GaAlSc2N4 (No. 156), -2.4% uniaxial strain parallel to [1-100] | DFT-PBEsol | lattice constant a: 3.288 Å | lattice constant c: 31.40 Å | density: 4.049 g/cm³ | mean distance to the nearest neighbour: 1.954 Å | shortest distance from Ga to its first shell of neighbours: 1.948 Å | longest distance from Ga to its first shell of neighbours: 2.000 Å
ZnCs2SeSO6 (No. 166), R-3m chemical order, 100% hetero-pairs | MACE-MPA-0 (machine-learned potential) | volume: 18.2 Å³ per atom
perovskite SnBaO3 | DFT-PBE | Poisson's ratio (Hill average): 0.232 | longitudinal speed of sound in a polycrystal: 6.075 km/s | transverse speed of sound in a polycrystal: 3.590 km/s | elastic Debye temperature: 484.3 K [observed: Poisson's ratio = 0.22 (ceramic, 298 K, 95% dense, derived from measured E and G), longitudinal speed of sound = 6150 m/s (cubic, single crystal, 298 K), transverse speed of sound = 3814 m/s (cubic, ceramic, ultrasonic pulse-echo), Debye temperature = 522 K (polycrystal, 95% dense, from elastic constants, ultrasonic pulse-echo sound speeds)]
TaYO4 (No. 115) | GW (G0W0@PBE) | calculated smallest direct gap: 4.020 eV [observed: TaYO4 (C2/c): optical gap = 5.0 eV (single crystal, absorption edge from Tauc plots of polarized transmittance)]
Ga2In2SSe3 (No. 160), +0.8% equibiaxial strain in (0001) | PBE+D3(BJ) | energy relative to the unstrained cell: 0.794 meV/atom | mean in-plane stress, positive in tension: 0.688 GPa
Cu2AgCo (No. 25), -1.6% uniaxial strain parallel to [001] | DFT-PBEsol (remark: doubtful) | uniaxial stress, positive in tension: -2.469 GPa
NbTaO5 (No. 25), +2% equibiaxial strain in (100) | DFT-PBE | calculated band gap: 2.23 eV
gamma-InSe | SevenNet-0+D3(BJ) (machine-learned potential) | elastic constant C44: 2.86 GPa
MoWTe4, two-dimensional structure | DFT-PBE | calculated band gap: 0.97 eV
AlInN2 (No. 8), +3.6% uniaxial strain parallel to [010] | PBE+D3 | mean electron effective mass: 0.17 electron masses
zinc-blende GaAs (No. 216) | PBE+D4 | volume: 22.9 Å³ per atom [observed: volume = 22.59 Å³/atom (diffraction)]
Sn3SiO8 (No. 156) | DFT-PBE | formation energy: -1.56 eV per atom
FeI2 (No. 123), lattice fixed to that of CuI2 | DFT (LDA) | net magnetic moment: 1.13 μB per atom
GeSc4Te7 (No. 164) | rev-vdW-DF2 (remark: doubtful) | lattice constant c: 23.74 Å
CdY (No. 221) | DFT-r2SCAN (remark: without LO-TO splitting) | highest zone-center phonon frequency: 129 cm⁻¹
SnCu2Au (No. 38), -0.5% equibiaxial strain in (001) | PET-OMat-S (machine-learned potential) | volume: 16.5 Å³ per atom
PbCsBr3 (No. 38) | DFT-PBEsol | hole mass (harmonic mean over directions): 0.206 m_e [observed: PbCsBr3 (Pnma): hole mass = 0.24 m_e (single crystal, angle-resolved photoelectron spectroscopy)]
CuBiH4 (Cmmm), at 4 GPa | DFT-PBE | density of states at the Fermi level: 0.200 states/eV per atom
Ti2PdRuGe4 (No. 6) | DFT-PBEsol | density: 7.809 g/cm³ | mean distance to the nearest neighbour: 2.541 Å | lattice constant a: 5.964 Å | lattice constant b: 3.194 Å | lattice constant c: 6.630 Å | β of the conventional cell: 91.02 °
Cr2Cl5 (No. 15) | MACE-MPA-0 (machine-learned potential) (remark: without LO-TO splitting) | highest zone-center phonon frequency: 302 cm⁻¹
V2Ti3CN4 (No. 166), +2.4% axial strain along [11-20] at fixed cross-section | DFT-PBEsol | density of states within about 0.2 eV of the Fermi level: 0.493 states/eV per atom
PbGe2SiO8 (No. 143) | DFT-PBE | volume: 19.4 Å³ per atom
K2ClBr (No. 166) | r2SCAN+D3(BJ) | volume: 32.6 Å³ per atom
rock-salt TaC (No. 225) | DFT-PBE | formation energy: -0.65 eV per atom [observed: formation enthalpy = -144.63 kJ/mol, or -0.74948 eV/atom (298 K)]
CaCu5-type Ni5Y | TPSS | calculated band gap: 0.00 eV [observed: band gap = 0 eV (Haucke compound, a metal, no gap)]
anti-NiAs-type NbN, -0.5% equibiaxial strain in (0001) | DFT-PBEsol | density of states within about 0.2 eV of the Fermi level: 0.196 states/eV per atom | mean Fermi velocity: 4.713 10⁵ m/s | energy relative to the unstrained cell: 1.326 meV/atom | mean in-plane stress, positive in tension: -3.793 GPa
ReMoSe4, two-dimensional structure, uniaxial strain εyy = -0.8%, y in-plane and ⊥ shortest lattice vector | DFT-PBE | density of states within about 0.2 eV of the Fermi level: 0.477 states/eV per atom | energy relative to the unstrained cell: 0.615 meV/atom | uniaxial stress, positive in tension: -0.628 N/m
Ca2ScTaO6 (P4/mmm) | DFT-PBE (remark: doubtful) | mean electron effective mass: 0.44 electron masses
La3Si2 (No. 127) | DFT (LDA) | volume: 26.2 Å³ per atom
TiZr2N3 (No. 71) | DFT-PBEsol | lattice constant a: 3.148 Å | lattice constant b: 4.464 Å | lattice constant c: 9.434 Å | density: 6.821 g/cm³ | mean distance to the nearest neighbour: 2.198 Å
Sn3CO8 (No. 156) | HSE06@PBE | calculated band gap: 1.75 eV
FeNi2Se4 (Fd-3m) | DFT-PBEsol | density: 6.950 g/cm³ | mean distance to the nearest neighbour: 2.263 Å | lattice constant a: 9.778 Å | mean distance from the Se site to its 4 nearest neighbours: 2.346 Å